DFT results

With HSE06, we obtain for VTa3O10 (Pm, no. 6) a computed bandgap of 2.24 eV. Calculations on wurtzite CdTe (P63mc) with WC yield a computed bandgap of 0.49 eV. Experiment gives CdTe (P63mc) a band gap of 1.47 eV (film, UV-Vis absorption). Calculations on AlCrTiC (P3m1, no. 156) with r2SCAN yield a computed bandgap of 0.00 eV. With PBE, we obtain for CO2 (P3221) (at 7.5 GPa) a computed bandgap of 6.26 eV. Calculations on CdZnSSe (P3m1) with HSE06@PBE yield a computed bandgap of 2.01 eV. In the lab, Cd0.5Zn0.5S0.5Se0.5 (wurtzite, P63mc) shows a band gap of 2.45 eV (film, 300 K, optical transmission). With HSE03, we obtain for SnGeSi2O8 (Cmmm) (+0.8% biaxial strain in the (001) plane) a computed bandgap of 3.65 eV. Calculations on ordered AlP0.5As0.5 (R3m, no. 160) (biaxially strained by +1.2% in the (0001) plane) with PBE+D3(BJ) yield a computed bandgap of 1.52 eV. With SCAN, we obtain for AlNi (P213, no. 198) (at the lattice parameters of PtAl) a computed bandgap of 0.00 eV. Experiment gives unstrained AlNi (CsCl structure, Pm-3m) a band gap of 0 eV (metallic, no gap). With HSE06@PBE, we obtain for β-Si3N4 (+4.5% shear deformation between [1-100] and [11-20]) a computed bandgap of 5.69 eV. As measured, unstrained Si3N4 (amorphous) has a band gap of 5.0 eV (stoichiometric). With HSE06@PBE, we obtain for Pb3S2Se (I4/mmm, no. 139) (biaxially strained by -1% in the (001) plane) a computed bandgap of 0.43 eV. With LDA, we obtain for ordered Mg0.75Cd0.25 (Pm-3m, no. 221) (at the lattice parameters of Mg3Tm) a computed bandgap of 0.00 eV. Calculations on a sheet of ZrSSe with LDA yield a computed bandgap of 0.51 eV. With r2SCAN+rVV10, we obtain for NiRb2Te2 (Immm, no. 71) (+3% shear deformation between [100] and [010]) a computed bandgap of 0.72 eV. With r2SCAN, we obtain for ZnSiN2 (P3m1, no. 156) a computed bandgap of 1.00 eV. With B3LYP, we obtain for GaAl3P3As (R3m) a computed bandgap of 2.69 eV. With LDA, we obtain for h-BN (P63/mmc, no. 194) (uniaxially strained by -2.4% along [11-20], zero transverse strain) a computed bandgap of 3.44 eV. In the lab, unstrained BN (hexagonal, P63/mmc) shows a band gap of 6.4 eV (approximate).